Computed values

Crystal & Symmetry & Case & Method & Remark & Theoretical band gap [eV] & experiment \\
\hline
Ga2 Po1 Se4 & No. 87 & - & HSE06 & - & 2.1 & - \\
Ba2SeTe & R-3m & on the lattice of Pb2SeTe & HSE06 & - & 1.7 & - \\
Zr-Pd compound ZrPd$_{2}$ & No. 139 & keeping the TiPd$_{2}$ lattice & HSE06 & - & 0.0 & - \\
wurtzite AlAs & P63mc & at 2 GPa & HSE06 & - & 2.4 & AlAs (F-43m) at ambient pressure: band gap 2.16 eV \\
BaSr$_{2}$Zn$_{3}$O$_{6}$ (barium strontium zinc oxide) & No. 5 & pressure: 4.5 GPa & HSE06 & - & 4.0 & - \\
Mg3 S4 Se2 Zn3 & No. 156 & - & r2SCAN & - & 2.3 & - \\
Zr-Co-Ni compound Zr$_{2}$CoNi & No. 11 & pressure: 8 GPa & HISS & - & 0.0 & - \\
RbLiCdSe2 & I-4m2 & - & rMS-RPBEl & - & 2.0 & - \\
Ba-Ga compound BaGa & No. 166 & [11$\bar{2}$0] axis strained uniaxially by -1.5% & HISS & - & 0.0 & - \\
Sr6Pb2SO & Fm-3m & - & HSE06 & - & 0.3 & - \\
orthorhombic GeSe & - & - & QSGW & - & 1.5 & band gap 1.1 eV (orthorhombic, indirect) \\
KNbTe$_{2}$ (potassium niobium telluride) & No. 187 & - & SCAN0 & - & 1.7 & - \\
Ta-Rh-Al compound TaRh$_{4}$Al$_{5}$ & No. 123 & - & PBEsol & - & 0.0 & - \\
YAuS$_{2}$ (yttrium gold sulfide) & No. 12 & keeping the YAuSe$_{2}$ lattice & HSE06 & - & 2.9 & - \\
Ta-Mo compound Ta$_{2}$Mo$_{3}$ & No. 166 & keeping the V$_{2}$Mo$_{3}$ lattice & LDA (VWN) & - & 0.0 & - \\
Nb4V2CN5 & P3m1 & - & HSE06 & - & 0.0 & - \\
Mg3HgTe4 & P-43m & - & GW (G0W0@r²SCAN) & - & 2.3 & - \\
Ga$_{2}$Te$_{5}$ (gallium telluride) & No. 87 & [100] axis strained uniaxially by +0.75% & HSE06 & - & 1.6 & Ga2Te5 (I4/m): smallest direct gap 1.36 eV (film, optical absorption corrected for scattering) \\
Mg-Sc-Sn compound Mg$_{2}$ScSn & No. 123 & pressure: 4 GPa & HSE06 & - & 0.0 & - \\
ZnPbP2 & I-42d & on the lattice of ZnSnP2 & HSE06 & - & 0.8 & - \\
Sc-Ni-Cu compound Sc$_{3}$NiCu$_{2}$ & No. 123 & - & HSE06 & - & 0.0 & - \\
L12 MnNi3 & Pm-3m & +0.8% biaxial strain in the (001) plane & HSE12s & doubtful: the cell isn't fully relaxed & 0.0 & unstrained MnNi3 (ordered fcc, Pm-3m): band gap 0 eV (metallic, no gap) \\
YMgAl & P-62m & - & HSE06 & - & 0.0 & - \\
TiTe & P-6m2 & - & AM05 & - & 0.0 & - \\